Q: What does PBEsol give for Mo4MnGaSe8 (F-43m) (-2% biaxial strain in the (111) plane)?
A: The lattice constant a is 10.37 Å, the density is 6.804 g/cm³, the mean distance to the nearest neighbour is 2.357 Å, the shortest distance from Mo to its first shell of neighbours is 2.412 Å, the longest distance from Mo to its first shell of neighbours is 2.422 Å and the strain normal to the (111) plane is 2.148 %.

Q: What does r²SCAN+rVV10 give for Hf2Zr2SSe7 (P3m1)?
A: The lattice constant a is 3.754 Å, the lattice constant c is 24.63 Å, the density is 6.208 g/cm³, the mean distance to the nearest neighbour is 2.658 Å, the shortest distance from Hf to its first shell of neighbours is 2.554 Å and the longest distance from Hf to its first shell of neighbours is 2.680 Å.

Task: estimate the r²SCAN result for V6AlGa (P-4m2).
Answer: lattice constant a 4.782 Å, lattice constant c 9.533 Å, density 6.129 g/cm³ and mean distance to the nearest neighbour 2.447 Å

Q: What does r²SCAN give for the aluminum tungsten oxide Al2W2O7 (C2/m) (10 GPa)?
A: The lattice constant a is 6.543 Å, the lattice constant b is 6.936 Å, the lattice constant c is 5.079 Å, the density is 7.846 g/cm³, the mean distance to the nearest neighbour is 1.799 Å and the shortest distance from Al to its first shell of neighbours is 1.744 Å.

Q: What does r²SCAN give for Ti2IrPtNi2Al2 (P-4m2)?
A: The lattice constant a is 4.275 Å, the lattice constant c is 5.997 Å, the density is 9.912 g/cm³ and the mean distance to the nearest neighbour is 2.604 Å.

Q: What does r²SCAN give for intermetallic Pt2Pd5 (C2/m)?
A: The lattice constant a is 8.763 Å, the lattice constant b is 3.921 Å, the lattice constant c is 6.188 Å, the density is 14.54 g/cm³, the mean distance to the nearest neighbour is 2.752 Å and the β of the conventional cell is 97.87 °.

Q: What does PBEsol give for In2GaAs3 (C2/m) (-2% biaxial strain in the (001) plane)?
A: The lattice constant a is 5.557 Å, the lattice constant b is 5.432 Å, the lattice constant c is 16.84 Å, the density is 6.851 g/cm³, the mean distance to the nearest neighbour is 2.648 Å and the strain normal to the (001) plane is 1.192 %.

Q: What does PBEsol give for intermetallic Co2NiAg3 (P3m1) ((0001) in-plane biaxial strain of -1%)?
A: The lattice constant a is 2.659 Å, the lattice constant c is 13.26 Å, the density is 10.23 g/cm³, the mean distance to the nearest neighbour is 2.567 Å, the shortest distance from Ni to its first shell of neighbours is 2.383 Å and the longest distance from Ni to its first shell of neighbours is 2.706 Å.

Q: What does PBEsol give for the cerium iron germanide Ce2FeGe4 (Amm2)?
A: The lattice constant a is 4.119 Å, the lattice constant b is 4.167 Å, the lattice constant c is 15.86 Å, the density is 7.644 g/cm³, the mean distance to the nearest neighbour is 2.564 Å and the shortest distance from Fe to its first shell of neighbours is 2.301 Å.

Task: estimate the r²SCAN result for intermetallic BaZnCd6 (P4/mmm) ((110) in-plane biaxial strain of +2%).
Answer: lattice constant a 4.695 Å, lattice constant c 9.467 Å, density 6.986 g/cm³, mean distance to the nearest neighbour 2.922 Å, shortest distance from Zn to its first shell of neighbours 2.797 Å and longest distance from Zn to its first shell of neighbours 2.797 Å

Q: What does r²SCAN give for brannerite-type ZnV2O6 ((010) in-plane biaxial strain of +1.5%)?
A: The lattice constant a is 9.400 Å, the lattice constant b is 3.457 Å, the lattice constant c is 6.673 Å, the density is 4.349 g/cm³, the mean distance to the nearest neighbour is 1.746 Å and the shortest distance from O to its first shell of neighbours is 1.674 Å.
In the lab, ZnV2O6 (C2/m) shows a = 9.245, b = 3.528, c = 6.573 Å (powder XRD, on the paper's own axes). In the lab, unstrained ZnV2O6 (C2) shows a density of 4350 kg/m³, or 4.35 g/cm³.

Task: estimate the r²SCAN result for Ni8As2P (C2/m) ((001) in-plane biaxial strain of -1.6%).
Answer: lattice constant a 12.57 Å, lattice constant b 3.694 Å, lattice constant c 5.827 Å, density 8.748 g/cm³, mean distance to the nearest neighbour 2.282 Å and shortest distance from P to its first shell of neighbours 2.219 Å

Task: estimate the HSE06 result for Na2ZrSeO6 (R-3) (+2% biaxial strain in the (0001) plane).
Answer: lattice constant a 5.479 Å, lattice constant c 13.01 Å, density 4.599 g/cm³, mean distance to the nearest neighbour 1.959 Å, shortest distance from Zr to its first shell of neighbours 2.079 Å and longest distance from Zr to its first shell of neighbours 2.079 Å

Task: estimate the HSE06+D3 result for Hf4SnS9Se (P3m1) (6 GPa).
Answer: lattice constant a 3.552 Å, lattice constant c 27.52 Å, density 6.626 g/cm³, mean distance to the nearest neighbour 2.513 Å, shortest distance from Se to its first shell of neighbours 2.616 Å and longest distance from Se to its first shell of neighbours 2.616 Å

Q: What does HSE06 give for In4Al2P5As (P3m1) ((0001) in-plane biaxial strain of -1.6%)?
A: The lattice constant a is 4.024 Å, the lattice constant c is 20.28 Å, the density is 4.337 g/cm³, the mean distance to the nearest neighbour is 2.459 Å, the shortest distance from In to its first shell of neighbours is 2.505 Å and the longest distance from In to its first shell of neighbours is 2.558 Å.

Q: What does PBEsol give for the hafnium chromium niobium carbide HfCrNb2C4 (C2/m) (moments aligned ferromagnetically)?
A: The lattice constant a is 10.27 Å, the lattice constant b is 3.144 Å, the lattice constant c is 5.398 Å, the density is 8.973 g/cm³, the mean distance to the nearest neighbour is 2.167 Å and the β of the conventional cell is 99.66 °.